Relaxed structures from a DFT study of interstitial Cr in BAs (F-43m)

They can include metastable forms and reference structures, such as a clean host or a free molecule. Learned potentials proposed many of the starting structures, and made any amorphous part.

A periodic cell (As27B27Cr, net moment 4 μB), relaxed in DD-RSH-CAM with forces of up to 0.20 eV/Å left:
55
Lattice="-7.1767 0 7.1767 0 7.1767 7.1767 -7.1767 7.1767 0" pbc="T T T"
B -2.38 2.38 0.015
B -4.798 4.797 0.018
B -7.18 7.177 0.008
B -2.369 0.021 2.39
B -4.784 2.392 2.397
B -7.152 4.805 2.39
B -2.395 4.782 2.397
B -4.807 7.151 2.392
B -7.197 9.548 2.393
As -3.59 3.587 3.587
As -5.987 5.984 3.588
As -8.367 8.368 3.588
B -4.795 0.02 4.802
B -7.155 2.379 4.802
B -9.505 4.835 4.822
B -4.785 4.785 4.792
B -0.018 4.792 4.8
B -7.18 7.172 4.802
B -2.381 7.155 4.798
B -4.84 9.5 4.835
B -9.569 9.567 4.791
As -5.98 3.586 5.982
As -8.367 5.984 5.996
As -3.587 5.98 5.981
As -10.766 8.37 5.982
As -5.993 8.358 5.999
As -8.372 10.764 5.982
B -4.796 2.38 7.171
B -7.178 4.778 7.187
B -2.38 4.794 7.172
B -9.572 7.175 7.188
B -4.781 7.175 7.187
B -7.178 9.57 7.189
As -10.773 10.766 8.276
As -8.373 3.583 8.37
As -10.771 5.978 8.369
As -5.99 5.988 8.359
As -13.159 8.368 8.372
As -8.366 8.365 8.365
As -3.584 8.372 8.369
As -5.98 10.769 8.368
As -8.367 13.158 8.37
B -4.833 4.84 9.549
B -7.177 7.176 9.574
B -9.519 9.521 9.553
As -8.251 10.774 10.748
As -8.373 5.977 10.763
As -10.782 8.259 10.751
As -5.979 8.372 10.764
As -13.249 10.757 10.756
Cr -10.757 10.755 10.751
As -10.762 13.26 10.752
As -8.372 8.372 13.147
As -10.774 10.763 13.237
As -13.159 13.158 13.152

A periodic cell (As27B27Cr, charge -1, net moment 1 μB), relaxed in DD-RSH-CAM with forces of up to 0.12 eV/Å left:
55
Lattice="-7.1767 0 7.1767 0 7.1767 7.1767 -7.1767 7.1767 0" pbc="T T T"
B -2.382 2.381 0.028
B -4.794 4.792 0.028
B -7.176 7.175 0
B -2.373 0.013 2.387
B -4.785 2.392 2.401
B -7.174 4.798 2.388
B -2.392 4.781 2.401
B -4.803 7.16 2.387
B -7.179 9.552 2.388
As -3.588 3.586 3.591
As -5.989 5.981 3.582
As -8.365 8.369 3.582
B -7.178 2.385 4.798
B -9.553 4.81 4.841
B -4.788 4.783 4.787
B -11.967 7.185 4.8
B -7.177 7.175 4.787
B -2.386 7.164 4.8
B -4.8 9.539 4.841
B -9.565 9.567 4.787
B -7.175 11.964 4.798
As -5.988 3.584 5.975
As -8.365 5.987 5.993
As -3.588 5.981 5.976
As -10.765 8.369 5.976
As -5.988 8.363 5.993
As -8.365 10.766 5.975
B -4.798 2.377 7.153
B -7.173 4.778 7.189
B -2.379 4.795 7.153
B -9.574 7.18 7.191
B -4.779 7.17 7.19
B -7.181 9.572 7.19
As -10.765 10.763 8.252
As -8.366 3.582 8.375
As -10.768 5.981 8.375
As -5.972 5.968 8.383
As -13.155 8.369 8.361
As -8.382 8.382 8.383
As -3.585 8.368 8.375
As -5.987 10.768 8.375
As -8.374 13.157 8.361
B -4.763 4.787 9.544
B -9.59 9.563 9.544
B -7.177 7.175 9.575
Cr -10.764 10.763 10.741
As -8.367 5.979 10.768
As -10.781 8.279 10.755
As -5.986 8.37 10.768
As -13.232 10.744 10.759
As -8.298 10.782 10.759
As -10.749 13.248 10.754
As -8.381 8.375 13.158
As -13.149 13.151 13.158
As -10.765 10.763 13.258

A periodic cell (As27B27Cr, charge -1, net moment 3 μB), relaxed in DD-RSH-CAM:
55
Lattice="-7.1767 0 7.1767 0 7.1767 7.1767 -7.1767 7.1767 0" pbc="T T T"
B -2.383 2.388 0.014
B -4.794 4.785 0.014
B -7.177 7.175 0.009
B -4.781 2.392 2.397
B -0.022 2.375 2.392
B -7.154 4.798 2.392
B -2.395 4.781 2.397
B -9.547 7.189 2.392
B -4.806 7.161 2.392
As -3.588 3.586 3.589
As -5.985 5.987 3.588
As -8.368 8.363 3.588
B -4.791 0.006 4.793
B -7.16 2.387 4.798
B -9.498 4.834 4.832
B -4.784 4.785 4.794
B -0.016 4.786 4.798
B -7.177 7.175 4.803
B -2.385 7.167 4.793
B -4.856 9.516 4.832
B -9.569 9.565 4.794
As -5.984 3.585 5.981
As -8.363 5.989 6.001
As -3.581 5.983 5.98
As -10.772 8.367 5.979
As -5.99 8.361 6.002
As -8.369 10.765 5.981
B -4.8 2.382 7.164
B -7.17 4.782 7.193
B -2.376 4.791 7.164
B -9.574 7.181 7.193
B -4.779 7.168 7.193
B -7.183 9.567 7.193
As -10.765 10.763 8.249
As -8.372 3.584 8.37
As -10.771 5.98 8.37
As -5.973 5.975 8.376
As -13.16 8.374 8.368
As -8.38 8.374 8.376
As -3.582 8.37 8.37
As -5.981 10.766 8.37
As -8.37 13.152 8.368
B -4.812 4.789 9.545
B -9.54 9.561 9.545
B -7.176 7.175 9.578
Cr -10.765 10.763 10.743
As -8.374 5.978 10.766
As -10.792 8.281 10.763
As -5.979 8.372 10.767
As -13.261 10.743 10.764
As -8.269 10.783 10.764
As -10.738 13.245 10.763
As -8.373 8.376 13.147
As -13.157 13.15 13.147
As -10.765 10.763 13.208
